Simulation summary

alpha-gallium nitride; TPSS; calculated Eg (direct) 1.744 eV; vs experimental value: band gap = 3.39 eV (2H, 300 K)
HfZrSe4 (C2/m), -1% uniaxial strain along [100]; PBE+D3(BJ); longest center-to-vertex distance in the Se coordination polyhedron 2.685 angstrom; average transverse strain 0.196 %
MgCo3Sn4O12 (Im-3, cubic); PBE+U; maximum spin magnetic moment on a single atom 2.690 Bohr magnetons
Rb6Mn2O5 (C2/m); r2SCAN; net magnetization 0.0 μ_B/atom
Fe2CoNi (P4/mmm, tetragonal), +4.5% shear deformation between [001] and [100]; PBEsol; maximum spin magnetic moment on a single atom 2.720 Bohr magnetons; shear stress component 5.184 GPa
Mg3ZnO4 (Pm-3m); AM05 (remark: doubtful: it includes the strain energy of another functional's geometry); energy relative to the R-3m phase -5.32 meV atom⁻¹
Pb2FeHgO4 (P4/mmm, tetragonal); r2SCAN; DOS within ~0.2 eV of EF 0.108 states/eV per atom; spin polarization ratio near the Fermi energy -12.36 %; maximum spin magnetic moment on a single atom 2.855 Bohr magnetons
ScHfRu2 (P4/mmm, tetragonal); AM05; formation energy from the elements -0.7 eV atom⁻¹
Cs2NaBiI6 (Fm-3m), -0.75% biaxial strain in the (111) plane; r2SCAN; strain energy 0.405 meV atom⁻¹; average in-plane stress (tensile positive) -0.168 GPa
Cs2Te3 (Cmc21, orthorhombic); HSE06@PBE; calculated Eg (direct) 0.972 eV
W6Mo (R-3, rhombohedral), (0001) biaxial strain, ε = +1.5%; GFN1-xTB (tight binding); strain energy 11.16 meV atom⁻¹; average in-plane stress (tensile positive) 6.608 GPa
SnSiC2 (P3m1); PET-MAD-S 1.6 (machine-learned potential) (remark: without LO-TO splitting); highest Γ-point phonon frequency 805 cm^-1
La2SbF2Cl (P4mm, tetragonal), cell parameters taken from La2AsF2Cl; PBE; arithmetic mean of the Voigt and Reuss shear moduli 28.87 GPa; Hill-averaged Young's modulus 78.05 GPa; elastic modulus C11 128.6 GPa; elastic modulus C12 56.57 GPa; elastic modulus C13 76.75 GPa; elastic modulus C33 111.0 GPa
hexagonal cadmium telluride, -0.5% [0001] uniaxial strain; PBE+D3(BJ); V/N 35 Å³ per atom; vs experimental value: unstrained CdTe (F-43m): volume = 34.01 Å³/atom (diffraction)
iron(II) iodide, 2D slab; PBE; net magnetization 1.3 μ_B/atom
face-centered cubic tantalum; PBEsol; V/N 18 Å³ per atom; vs experimental value: Ta (P-421m): volume = 18.41 Å³/atom (diffraction)
SbGaN2 (P3m1); LDA; V/N 15 Å³ per atom
LiC (P63/mmc, hexagonal); PBEsol (remark: doubtful); V/N 11 Å³ per atom; vs experimental value: LiC (Immm): volume = 11.99 Å³/atom (diffraction)
Ge15Si (Pm), -4.5% uniaxial strain along [010]; Tersoff (force field); strain energy 20.20 meV atom⁻¹; uniaxial normal stress (compression negative) -6.210 GPa
Ti5WC3 (Cm, monoclinic); PET-MAD-S 1.6 (machine-learned potential); formation energy from the elements -0.7 eV atom⁻¹
antimony sulfobromide (Pnma, orthorhombic), (001) biaxial strain, ε = +0.75%; PBE+D3(BJ); frequency of the lowest Γ-point optical mode (negative values denote imaginary frequencies) 28.24 cm^-1; average high-frequency dielectric constant 8.708; direction-averaged n(0) 2.951
CaMgCoF6 (P-31c, trigonal); r2SCAN; net magnetization 0.3 μ_B/atom
In3PAsSb (Imm2, orthorhombic); PBE; longest center-to-vertex distance in the As coordination polyhedron 2.684 angstrom
CrMoO6 (P4/mmm, tetragonal); PBEsol; lattice parameter a 3.708 angstrom; unit cell dimension c 7.353 angstrom; crystal density 4.008 g/cc; mean distance to the closest neighbouring atom 1.827 angstrom